Relaxed structures from a DFT study of Re on Mg's site in MgO (Fm-3m)

They can include metastable forms, forms that only their symmetry keeps from distorting, and reference structures, such as a clean host or a free molecule. Many lattices were held, and may come from another functional.

A supercell with the defect (31 Mg, 32 O and 1 Re atoms, charge +2, net moment 3 μB), relaxed in r2SCAN:
64
Lattice="0 8.3859 0 -8.3859 0 0 0 0 8.3859" pbc="T T T"
O -6.337 0.001 0
Mg -4.194 0.001 0
O -2.051 0 0
Re -0.001 0 0
Mg -6.244 2.143 0
O -4.194 2.079 0
Mg -2.143 2.143 0
O -0.001 2.05 0
O -6.308 4.193 0
Mg -4.194 4.193 0
O -2.079 4.193 0
Mg -0.001 4.193 0
Mg -6.244 6.244 0
Mg -2.143 6.244 0
O -4.194 6.308 0
O -0.001 6.336 0
O -0.001 0 2.05
Mg -6.244 0.001 2.142
O -4.194 0.001 2.078
Mg -2.143 0.001 2.142
O -6.304 2.083 2.082
Mg -4.194 2.107 2.106
O -2.083 2.083 2.082
Mg -0.001 2.143 2.142
Mg -6.281 4.194 2.106
O -4.194 4.194 2.088
Mg -2.106 4.194 2.106
O -0.001 4.193 2.078
Mg -0.001 6.244 2.142
O -6.304 6.304 2.082
Mg -4.194 6.281 2.106
O -2.083 6.304 2.082
O -6.308 0.001 4.193
Mg -4.194 0.001 4.193
O -2.079 0.001 4.193
Mg 0 0.001 4.193
Mg -6.281 2.107 4.193
O -4.194 2.089 4.193
Mg -2.106 2.106 4.193
O -0.001 2.079 4.193
O -6.298 4.194 4.193
Mg -4.194 4.194 4.193
O -2.089 4.194 4.193
Mg -0.001 4.193 4.193
Mg -6.281 6.281 4.193
O -4.194 6.298 4.193
Mg -2.106 6.281 4.193
O 0 6.308 4.193
Mg -6.244 0.001 6.244
Mg -2.143 0.001 6.244
Mg -0.001 2.142 6.244
Mg -0.001 6.244 6.244
O -4.194 0.001 6.308
O -0.001 0 6.336
O -6.304 2.083 6.304
Mg -4.194 2.106 6.28
O -2.083 2.083 6.304
Mg -6.281 4.193 6.28
O -4.194 4.194 6.297
Mg -2.106 4.193 6.28
O -0.001 4.193 6.308
O -6.304 6.304 6.304
Mg -4.194 6.281 6.28
O -2.083 6.304 6.304

A supercell with the defect (107 Mg, 108 O and 1 Re atoms, charge +2, net moment 3 μB), relaxed in r2SCAN:
216
Lattice="0 12.5789 0 -12.5789 0 0 0 0 12.5789" pbc="T T T"
O -10.53 0 0
Mg -8.337 0 0
O -6.29 0 0
Mg -4.242 0 0
O -2.05 0 0
Re 0 0 0
O 0 2.049 0
Mg -10.431 2.148 0
O -8.391 2.085 0
Mg -6.29 2.105 0
O -4.188 2.084 0
Mg -2.148 2.148 0
O -10.495 4.188 0
Mg -8.374 4.205 0
O -6.29 4.19 0
Mg -4.205 4.205 0
O -2.084 4.188 0
Mg 0 4.243 0
Mg -10.474 6.29 0
O -8.389 6.29 0
Mg -6.289 6.29 0
O -4.19 6.29 0
Mg -2.105 6.29 0
O 0 6.289 0
Mg 0 8.337 0
O -10.495 8.391 0
Mg -8.374 8.374 0
O -6.29 8.389 0
Mg -4.205 8.374 0
O -2.084 8.391 0
Mg -10.431 10.431 0
Mg -2.148 10.431 0
O -8.392 10.495 0
Mg -6.29 10.474 0
O -4.188 10.495 0
O 0 10.53 0
O 0 0 2.049
Mg -10.431 0 2.148
O -8.392 0 2.084
Mg -6.29 0 2.105
O -4.188 0 2.085
Mg -2.148 0 2.148
O -10.499 2.08 2.08
Mg -8.375 2.104 2.104
O -6.29 2.094 2.094
Mg -4.205 2.104 2.104
O -2.08 2.08 2.08
Mg 0 2.148 2.148
Mg -10.475 4.205 2.104
O -8.391 4.189 2.092
Mg -6.29 4.197 2.101
O -4.189 4.189 2.092
Mg -2.104 4.205 2.104
O 0 4.188 2.084
O -10.486 6.29 2.094
Mg -8.382 6.29 2.1
O -6.29 6.29 2.095
Mg -4.197 6.29 2.101
O -2.094 6.29 2.094
Mg 0 6.29 2.105
Mg -10.475 8.375 2.104
O -8.391 8.391 2.092
Mg -6.29 8.382 2.1
O -4.189 8.391 2.092
Mg -2.104 8.375 2.104
O 0 8.391 2.084
Mg 0 10.431 2.148
O -10.499 10.499 2.08
Mg -8.375 10.475 2.104
O -6.29 10.486 2.093
Mg -4.205 10.475 2.104
O -2.08 10.499 2.08
O -10.495 0 4.188
Mg -8.374 0 4.205
O -6.29 0 4.19
Mg -4.205 0 4.205
O -2.084 0 4.188
Mg 0 0 4.243
Mg -10.475 2.104 4.205
O -8.391 2.092 4.188
Mg -6.29 2.101 4.197
O -4.189 2.092 4.189
Mg -2.104 2.104 4.205
O 0 2.085 4.188
O -10.487 4.189 4.188
Mg -8.383 4.197 4.196
O -6.29 4.191 4.191
Mg -4.196 4.196 4.196
O -2.092 4.189 4.189
Mg 0 4.205 4.205
Mg -10.478 6.29 4.197
O -8.388 6.29 4.191
Mg -6.29 6.29 4.195
O -4.191 6.29 4.191
Mg -2.101 6.29 4.197
O 0 6.29 4.19
O -10.487 8.391 4.188
Mg -8.383 8.383 4.196
O -6.29 8.388 4.191
Mg -4.196 8.383 4.196
O -2.092 8.391 4.189
Mg 0 8.374 4.205
Mg -10.475 10.475 4.204
O -8.391 10.487 4.188
Mg -6.29 10.479 4.197
O -4.189 10.487 4.188
Mg -2.104 10.475 4.205
O 0 10.495 4.188
Mg -10.474 0 6.289
O -8.389 0 6.289
Mg -6.29 0 6.289
O -4.19 0 6.289
Mg -2.105 0 6.289
O 0 0 6.289
O -10.486 2.094 6.289
Mg -8.382 2.101 6.29
O -6.29 2.095 6.289
Mg -4.197 2.101 6.29
O -2.094 2.094 6.29
Mg 0 2.105 6.29
Mg -10.478 4.197 6.29
O -8.388 4.191 6.289
Mg -6.29 4.196 6.29
O -4.191 4.191 6.29
Mg -2.101 4.197 6.29
O 0 4.19 6.29
O -10.484 6.29 6.289
Mg -8.384 6.29 6.289
O -6.29 6.29 6.289
Mg -4.196 6.29 6.289
O -2.095 6.29 6.289
Mg 0 6.29 6.289
Mg -10.478 8.382 6.289
O -8.388 8.388 6.289
Mg -6.29 8.384 6.289
O -4.191 8.388 6.289
Mg -2.101 8.382 6.289
O 0 8.389 6.289
O -10.486 10.486 6.289
Mg -8.382 10.479 6.289
O -6.29 10.485 6.289
Mg -4.197 10.479 6.289
O -2.094 10.486 6.289
Mg 0 10.474 6.289
Mg 0 0 8.336
O -10.495 0 8.391
Mg -8.374 0 8.374
O -6.29 0 8.389
Mg -4.205 0 8.374
O -2.084 0 8.391
Mg -10.475 2.104 8.374
O -8.391 2.092 8.391
Mg -6.29 2.101 8.382
O -4.189 2.092 8.39
Mg -2.104 2.104 8.374
O 0 2.084 8.391
O -10.487 4.189 8.391
Mg -8.383 4.196 8.383
O -6.29 4.191 8.388
Mg -4.196 4.196 8.383
O -2.092 4.189 8.39
Mg 0 4.205 8.374
Mg -10.478 6.29 8.382
O -8.388 6.29 8.388
Mg -6.29 6.29 8.383
O -4.191 6.29 8.388
Mg -2.101 6.289 8.382
O 0 6.289 8.389
O -10.487 8.391 8.39
Mg -8.383 8.383 8.383
O -6.29 8.388 8.388
Mg -4.196 8.383 8.383
O -2.092 8.391 8.39
Mg 0 8.374 8.374
Mg -10.475 10.475 8.374
O -8.391 10.487 8.39
Mg -6.29 10.478 8.382
O -4.189 10.487 8.39
Mg -2.104 10.475 8.374
O 0 10.495 8.391
Mg -10.431 0 10.431
Mg -2.148 0 10.431
Mg 0 2.148 10.431
Mg 0 10.431 10.431
O -8.392 0 10.494
Mg -6.29 0 10.474
O -4.188 0 10.494
O -0.001 0 10.53
O -10.499 2.08 10.499
Mg -8.374 2.104 10.475
O -6.29 2.094 10.485
Mg -4.205 2.104 10.475
O -2.08 2.08 10.499
Mg -10.475 4.205 10.475
O -8.391 4.189 10.487
Mg -6.289 4.197 10.478
O -4.189 4.189 10.487
Mg -2.104 4.205 10.475
O 0 4.188 10.494
O -10.486 6.29 10.485
Mg -8.382 6.29 10.478
O -6.29 6.29 10.484
Mg -4.197 6.289 10.478
O -2.094 6.29 10.485
Mg 0 6.289 10.474
Mg -10.475 8.374 10.475
O -8.391 8.391 10.487
Mg -6.29 8.382 10.478
O -4.189 8.391 10.487
Mg -2.104 8.374 10.475
O 0 8.391 10.494
O -10.499 10.499 10.499
Mg -8.375 10.475 10.475
O -6.29 10.485 10.485
Mg -4.205 10.475 10.475
O -2.08 10.499 10.499

A supercell with the defect (31 Mg, 32 O and 1 Re atoms, charge +2, net moment 3 μB), relaxed in HSE06 with r2SCAN's correction to the forces for the k-mesh:
64
Lattice="0 8.3936 0 -8.3936 0 0 0 0 8.3936" pbc="T T T"
O -6.354 0 0
Mg -4.198 0.001 0
O -2.041 0 0
Re -0.001 0 0
O -0.001 2.041 0
Mg -6.25 2.145 0
O -4.197 2.08 0
Mg -2.145 2.145 0
O -6.315 4.197 0
Mg -4.197 4.197 0
O -2.08 4.197 0
Mg -0.001 4.197 0
Mg -6.249 6.249 0
Mg -2.145 6.249 0
O -4.197 6.315 0
O -0.001 6.354 0
O -0.001 0 2.04
Mg -6.25 0.001 2.145
O -4.197 0.001 2.079
Mg -2.145 0.001 2.145
O -6.309 2.085 2.085
Mg -4.197 2.109 2.108
O -2.085 2.085 2.085
Mg -0.001 2.145 2.145
Mg -6.286 4.197 2.108
O -4.197 4.197 2.09
Mg -2.108 4.197 2.108
O -0.001 4.197 2.079
Mg -0.001 6.249 2.145
O -6.309 6.309 2.085
Mg -4.197 6.286 2.108
O -2.085 6.309 2.085
O -6.315 0.001 4.197
Mg -4.197 0.001 4.197
O -2.08 0.001 4.197
Mg -0.001 0.001 4.197
Mg -6.286 2.108 4.197
O -4.197 2.09 4.197
Mg -2.108 2.108 4.197
O -0.001 2.08 4.197
O -6.304 4.197 4.197
Mg -4.197 4.197 4.197
O -2.091 4.197 4.197
Mg -0.001 4.197 4.197
Mg -6.286 6.286 4.197
O -4.197 6.304 4.197
Mg -2.108 6.286 4.197
O -0.001 6.315 4.197
Mg -6.25 0.001 6.249
Mg -2.145 0.001 6.249
Mg -0.001 2.145 6.249
Mg -0.001 6.249 6.249
O -4.197 0.001 6.314
O -6.309 2.085 6.309
Mg -4.197 2.108 6.286
O -2.085 2.085 6.309
Mg -6.286 4.197 6.286
O -4.197 4.197 6.304
Mg -2.108 4.197 6.286
O -0.001 4.197 6.314
O -6.309 6.309 6.309
Mg -4.197 6.286 6.286
O -2.085 6.309 6.309
O -0.001 0 6.354

A supercell with the defect (31 Mg, 32 O and 1 Re atoms, charge +2, net moment 3 μB), relaxed in PBEsol with r2SCAN's correction to the forces for the k-mesh:
64
Lattice="0 8.4158 0 -8.4158 0 0 0 0 8.4158" pbc="T T T"
O -6.368 0 0
Mg -4.209 0.001 0
O -2.049 0.001 0
Re -0.001 0 0
O -0.001 2.049 0
Mg -6.268 2.148 0
O -4.209 2.085 0
Mg -2.149 2.148 0
O -6.332 4.208 0
Mg -4.208 4.208 0
O -2.085 4.208 0
Mg -0.001 4.208 0
Mg -6.268 6.268 0
O -4.208 6.332 0
Mg -2.149 6.268 0
O 0 6.368 0
O 0 0.001 2.048
Mg -6.268 0.001 2.148
O -4.208 0.001 2.084
Mg -2.149 0.001 2.148
O -6.327 2.09 2.09
Mg -4.208 2.114 2.113
O -2.09 2.09 2.09
Mg -0.001 2.148 2.148
Mg -6.303 4.208 2.113
O -4.208 4.208 2.095
Mg -2.114 4.208 2.113
O -0.001 4.208 2.084
O -6.327 6.327 2.09
Mg -4.208 6.303 2.113
O -2.09 6.327 2.09
Mg -0.001 6.268 2.148
O -6.332 0.001 4.208
Mg -4.208 0.001 4.208
O -2.085 0.001 4.208
Mg -0.001 0.001 4.208
Mg -6.303 2.114 4.208
O -4.208 2.096 4.208
Mg -2.114 2.114 4.208
O -0.001 2.085 4.208
O -6.321 4.208 4.208
Mg -4.208 4.208 4.208
O -2.096 4.208 4.208
Mg -0.001 4.208 4.208
Mg -6.303 6.303 4.208
O -4.208 6.321 4.208
Mg -2.114 6.303 4.208
O -0.001 6.332 4.208
Mg -6.268 0.001 6.268
O -4.209 0.001 6.331
Mg -2.148 0.001 6.268
O -6.327 2.09 6.326
Mg -4.208 2.114 6.303
O -2.09 2.09 6.326
Mg -0.001 2.148 6.268
Mg -6.303 4.208 6.303
O -4.208 4.208 6.32
Mg -2.114 4.208 6.303
O -0.001 4.208 6.331
O -6.327 6.327 6.326
Mg -4.208 6.303 6.303
O -2.09 6.327 6.326
Mg -0.001 6.268 6.268
O -0.001 0 6.368
